PbGeTe6 (P4/mmm) was studied in PBEsol, where its ΔE_f equals -0.05 eV/atom.

MnNi3Ga2 (P-3m1) (spins parallel) was studied in PBEsol, where its atomic volume equals 11.7 Å3/atom.

Sn2GeS6 (P-3m1) (on the lattice of Sn2GeSe6) was studied in HSE06, where its computed lowest direct band-gap energy E_dir equals 1.459 eV.

LiNi2Al (P4/mmm) was studied in SevenNet-l3i5 (machine-learned potential) (remark: without LO-TO splitting), where its highest Γ-point phonon frequency equals 492 1/cm.

NiWAs2 (P63/mmc) was studied in mBEEF, where its electronic density of states near the Fermi level (within about 0.2 eV) equals 0.292 states/eV per atom.

BeMg3Se2Te2 (Pmm2) was studied in TASK, where its harmonic average of the effective mass of holes over crystal directions equals 0.760 m₀.

Al7Sb5As2 (R3m) (-1% biaxial strain in the (0001) plane) was studied in TPSSh, where its computed E_g equals 1.29 eV.

Within r2SCAN, KRbCu2C4 (P4/mmm) is found to have an onset of the high-absorption region (α ≥ 10/μm) of 2.234 eV, an optical reflectance for 589 nm light of 20.30 %, a refractive index n (λ = 589 nm) of 2.635, an extinction coefficient κ (λ = 589 nm) of 0.103, a refractive index n (λ = 193 nm) of 1.508 and an extinction coefficient κ (λ = 193 nm) of 0.364.

Within HSE06, Ca2NiPdO6 (R-3) (R-3 order with 100% unlike pairs) is found to have an atomic volume of 11.8 Å3/atom.

In4C3 (R-3m) was studied in WC, where its computed E_g equals 0.00 eV.

Within r2SCAN+D3(BJ), Sc4Sb2Se9 (Cm) is found to have a volumetric mass density of 5.017 g/cm^3, a mean NN distance of 2.665 angstrom, a lattice constant a of 19.11 angstrom, a unit cell dimension b of 3.894 angstrom, a cell parameter along the c axis of 13.12 angstrom and a β (conventional cell) of 129.7 °.

Fe5Sn2Si (Cmmm) (+1.5% uniaxial strain along [010]) was studied in r2SCAN (remark: not the ground state; doubtful: it relaxed to a cell whose proportions differ from the given one's by over 8%), where its computed E_g equals 0.00 eV.

A freestanding sheet of NiO (on the lattice of SnO) was studied in PBEsol (remark: doubtful), where its electronic density of states near the Fermi level (within about 0.2 eV) equals 1.060 states/eV per atom and its largest atomic spin magnetic moment equals 0.562 μ_B.

Within MS-PBEl, Ca2ScMoO6 (C2/m) (remark: doubtful) is found to have an atomic volume of 12.5 Å3/atom.

Within HSE06, Zn3PbHg2S6 (P1) (on the lattice of Zn3CdHg2S6) is found to have a computed lowest direct band-gap energy E_dir of 2.222 eV, a Voigt–Reuss–Hill shear modulus of 13.53 GPa, a Hill-averaged Young's modulus of 38.28 GPa, a Poisson's ratio ν_H in the Hill approximation of 0.415, an aggregate compressional wave velocity V_P of 3.906 km/s and a shear sound speed (polycrystalline) of 1.491 km/s.

Within r2SCAN, GeSc2Te4 (I-4m2) is found to have a ΔE_f of -0.94 eV/atom.

YGaF6 (Fm-3m) was studied in r2SCAN, where its Voigt–Reuss–Hill shear modulus equals 40.90 GPa, its Hill-averaged Young's modulus equals 107.9 GPa, its stiffness matrix element C11 equals 250.1 GPa, its stiffness matrix element C12 equals 23.66 GPa and its stiffness matrix element C44 equals 17.28 GPa.

InAl5P2Sb4 (Cm) was studied in r2SCAN, where its atomic volume equals 27.1 Å3/atom.

Within HSE06, MnNi5 (P-62m) (-2.25% biaxial strain in the (0001) plane) (remark: doubtful) is found to have an atomic volume of 11.3 Å3/atom.

Within HSE06, BaSrTi2O6 (P4/mmm) (-0.8% biaxial strain in the (001) plane) is found to have a computed lowest direct band-gap energy E_dir of 3.487 eV. Experiment gives BaSrTi2O6 (alloy, Pm-3m) a smallest direct gap of 3.96 eV (film, optical transmittance).

CoCu3 (Cmmm) was studied in EAM (force field), where its bulk modulus equals 131 GPa.

Within LDA, Sn3Ge3Cl16 (P1) (+3% uniaxial strain along [100]) is found to have a conduction-band effective mass of 1.30 m₀.

Within HSE06, NbRuCoIr (F-43m) is found to have a net magnetization of 0.81 μ_B/atom.

Within HISS+SOC, stannite Cu2ZnGeSe4 (I-42m) is found to have a computed lowest direct band-gap energy E_dir of 1.318 eV. As measured, Cu2ZnGeSe4 (I-4) has a band gap of 1.38 eV (powder, diffuse reflectance).